With DFT-HSE06, we obtain for the (112) surface of Ag2CuAsO4 in P1 (ending in half a plane of O over O, O and O, from the bulk band edges) an electron affinity (EA) of 5.2 eV. Calculations on marcasite-type iron diphosphide(010) (outermost layer P, subsurface Fe, from the bulk band edges) with DFT-HSE06 yield an electron affinity (EA) of 4.8 eV. With DFT-r2SCAN, we obtain for Mg₂PdO₄(201) in Cmmm, No. 65 (outermost layer O, subsurface Mg₂PdO₂, from the bulk band edges) an electron affinity (EA) of 4.0 eV. With DFT-HSE06, we obtain for thortveitite-type indium germanate(010) (outermost layer In, subsurface 2 O, from the bulk band edges) an electron affinity (EA) of 4.5 eV. Calculations on MgTa₂N₄(100) in Cmcm, No. 63 (outermost layer 0.5 N (out of MgTa₂N₄), subsurface MgTa₂N₃.₅ (out of MgTa₂N₄) and MgTa₂N₄, from the bulk band edges) with DFT-HSE06 yield an electron affinity (EA) of 5.4 eV. With r2SCAN+rVV10, we obtain for the (010) surface of BaSnS2 in P21/c (ending in BaS over Sn, from the bulk band edges) an electron affinity (EA) of 1.9 eV. Calculations on InAl₂As₃(101) in Cc, No. 9 (outermost layer As, subsurface InAl₂As, from the bulk band edges) with DFT-HSE06 yield an electron affinity (EA) of 3.5 eV. With r2SCAN+rVV10, we obtain for Hg₂SnS₂Br₂(001) in P2₁/c, No. 14 (outermost layer 2 Br (out of HgBr₂), subsurface Sn, S and Sn, from the bulk band edges) an electron affinity (EA) of 4.0 eV. With r2SCAN+rVV10, we obtain for CaLaPS(10-17) in R3m, No. 160 (outermost layer a half-occupied layer of Ca, subsurface S, from the bulk band edges) an electron affinity (EA) of 2.8 eV. Calculations on Y₂Cu₂O₅(100) in Pnma, No. 62 (outermost layer CuO₂, subsurface CuO₂ and Y₄O₂, from the bulk band edges) with DFT-r2SCAN yield an electron affinity (EA) of 4.6 eV. With r2SCAN+U, we obtain for Zn₂WO₄(110) in C2/c, No. 15 (outermost layer Zn, subsurface O, from the bulk band edges) an electron affinity (EA) of 2.8 eV. Calculations on In₂VO₅(100) in Pna2₁, No. 33 (outermost layer O, subsurface In, O, O and InV, from the bulk band edges) with r2SCAN+U yield an electron affinity (EA) of 4.7 eV. Calculations on the (010) facet of matteuccite (NaHSO₄·H₂O) (outermost layer HO, subsurface H, from the bulk band edges) with DFT-r2SCAN yield an electron affinity (EA) of 1.5 eV. With r2SCAN+rVV10, we obtain for ordered WSe₀.₅S₁.₅(0001) in P-6m2, No. 187 (outermost layer Se, subsurface W, from the bulk band edges) an electron affinity (EA) of 4.1 eV. With r2SCAN+U, we obtain for the (10-10) facet of potassium hexafluoromanganate(IV) in P6₃mc, No. 186 (outermost layer a half-occupied layer of K, subsurface F, from the bulk band edges) an electron affinity (EA) of 3.7 eV. Calculations on stannite Cu₂CdSiTe₄(110) in I-42m, No. 121 (outermost layer Te, subsurface 2 Cu, from the bulk band edges) with DFT-HSE06 yield an electron affinity (EA) of 4.5 eV. With DFT-HSE06, we obtain for SrNb₂O₃(PO₄)₂(0001) in R-3m, No. 166 (outermost layer a half-occupied layer of Sr, subsurface O, from the bulk band edges) an electron affinity (EA) of 3.0 eV. With DFT-HSE06, we obtain for C₁₀H₈CdCl₂N₂(021) in Pban, No. 50 (outermost layer a half-occupied layer of H, subsurface 2 C, from the bulk band edges) an electron affinity (EA) of 3.3 eV. Calculations on Ca₃CrN₃(001) in Cmcm, No. 63 (outermost layer Ca₃CrN₃, subsurface Ca₃CrN₃, from the bulk band edges) with DFT-HSE06 yield an electron affinity (EA) of 2.3 eV. Calculations on beta-manganese selenide(100) (outermost layer a half-occupied layer of Mn, subsurface Se, from the bulk band edges) with DFT-r2SCAN yield an electron affinity (EA) of 5.1 eV. Calculations on tin monosulfide(100) in P2₁2₁2₁, No. 19 (outermost layer Sn, subsurface Sn and S, from the bulk band edges) with DFT-HSE06 yield an electron affinity (EA) of 3.6 eV. Measurements on SnS (orthorhombic (GeS-type, Pnma)) find an electron affinity of 3.78 eV ((100) face, photoemission plus optical absorption). Calculations on the (111) surface of Hf3GeO8 in P-43m (ending in O over 3 O, from the bulk band edges) with DFT-HSE06 yield an electron affinity (EA) of 2.0 eV. With DFT-HSE06, we obtain for the (0001) surface of Ta2O3(SeO4)2 in R-3m (ending in O over Se, from the bulk band edges) an electron affinity (EA) of 5.9 eV. With r2SCAN+U, we obtain for lithium manganese phosphate(011) in Cmcm, No. 63 (outermost layer Li, subsurface 4 O, P and 2 Mn, from the bulk band edges) an electron affinity (EA) of 0.9 eV.